Computed values

RbFeCl3 (Pm-3m), -0.75% uniaxial strain along [001] by PBEsol → maximum spin magnetic moment on a single atom 3.218 Bohr magnetons, strain energy 0.220 meV atom⁻¹, stress along the uniaxial loading direction (positive for tension) -0.408 GPa [observed: unstrained RbFeCl3 (P63/mmc): ordered moment = 2 μB (for Fe, 1.6 K, neutron powder diffraction)]
tetragonal ordered MnIn₀.₅Al₀.₅ (No. 123) by LDA (remark: doubtful: the cells may differ in a second way, such as a distortion that only some of them made, so their differences needn't come from the stated change) → maximum spin magnetic moment on a single atom 2.699 Bohr magnetons
orthorhombic VWZr₂S₈ (No. 25) by HSE06+D3(BJ) → maximum spin magnetic moment on a single atom 1.124 Bohr magnetons
tetragonal CdMnS₂ (No. 115) by LDA (remark: not the ground state) → maximum spin magnetic moment on a single atom 4.208 Bohr magnetons
orthorhombic MnK₂Se₂ (No. 72) by HSE06 (remark: not the ground state) → maximum spin magnetic moment on a single atom 4.531 Bohr magnetons
orthorhombic MnZnO₃ (No. 63) by HSE06 → maximum spin magnetic moment on a single atom 2.705 Bohr magnetons
orthorhombic Pd₃Fe (No. 59), ↑↓↑↓ spin order by WC → maximum spin magnetic moment on a single atom 3.288 Bohr magnetons, energy relative to the FM-initialized state 157.3 meV per Fe atom [observed: Pd3Fe (ordered AuCu3 type, Pm-3m): ordered moment = 2.73 μB (for Fe)]
monoclinic NiPS₃ (No. 12), +2% uniaxial deformation along [100] by LDA → maximum spin magnetic moment on a single atom 0.962 Bohr magnetons [observed: unstrained NiPS3 (monoclinic layered honeycomb, C2/m): ordered moment = 1.05 μB (for Ni, quoted from earlier experiment)]